{"compound": "GaAl2N3", "space_group": "P3m1", "method": "GGA-PBEsol", "polycrystalline shear modulus in the Voigt-Reuss-Hill approximation [GPa]": 114.4, "E_VRH [GPa]": 287.6, "C11 [GPa]": 389.5, "C12 [GPa]": 120.0, "C13 [GPa]": 84.10}
{"compound": "W3MoGeSi7", "space_group": "Pmm2", "method": "GGA-PBEsol", "N(E) within ~0.4 eV of EF [states/eV per atom]": 0.141}
{"compound": "wurtzite AlN", "space_group": "P63mc", "system": "-1% biaxial strain in the (0001) plane", "lab value": "unstrained AlN (P63mc): volume = 10.43 Å³/atom (diffraction)", "method": "GGA-PBE", "volume per atom [Å^3/atom]": 10.5}
{"compound": "LiGaAsCl", "space_group": "I212121", "system": "+2% biaxial (010) strain at constant perpendicular cell length", "method": "GGA-PBEsol", "strain energy per atom [meV per atom]": 3.051, "average in-plane stress (σxx + σyy)/2 (tensile > 0) [GPa]": 1.128}
{"compound": "Hf2Zr5N7", "space_group": "C2/m", "method": "GGA-PBEsol", "formation energy from the elements [eV/atom]": -1.98}
{"compound": "Sr2RhO4", "space_group": "I4/mmm", "system": "P = 3 GPa", "method": "r2SCAN meta-GGA", "magnetic moment [Bohr magnetons per atom]": 0.16}
{"compound": "NbWS3Te", "space_group": "P3m1", "system": "-1% isotropic strain within the (0001) plane", "method": "PBE+D3(BJ)", "volume per atom [Å^3/atom]": 18.9}
{"compound": "MnFeO3", "space_group": "R3c", "system": "at 3 GPa", "method": "r2SCAN meta-GGA", "magnetic moment [Bohr magnetons per atom]": 1.58}
{"compound": "NbWSe4", "space_group": "C2/m", "method": "PBE+D3(BJ)", "shortest Se–neighbor distance in the first coordination shell [angstrom]": 2.535, "maximum first-shell Se–neighbour separation r_max [angstrom]": 2.596}
{"compound": "Ti2HfMoC4", "space_group": "P2/m", "system": "+3.6% [001] uniaxial strain", "method": "GGA-PBE", "maximum first-shell Mo–neighbour separation r_max [angstrom]": 2.238, "average transverse strain [%]": -0.729}
{"compound": "NbWS4", "system": "2D form, in-plane strain: +2%, biaxial", "method": "GGA-PBEsol", "WF [eV]": 5.97}
{"compound": "SnGeS2Se2", "system": "2D form", "method": "MS2", "electron affinity (EA) [eV]": 5.52}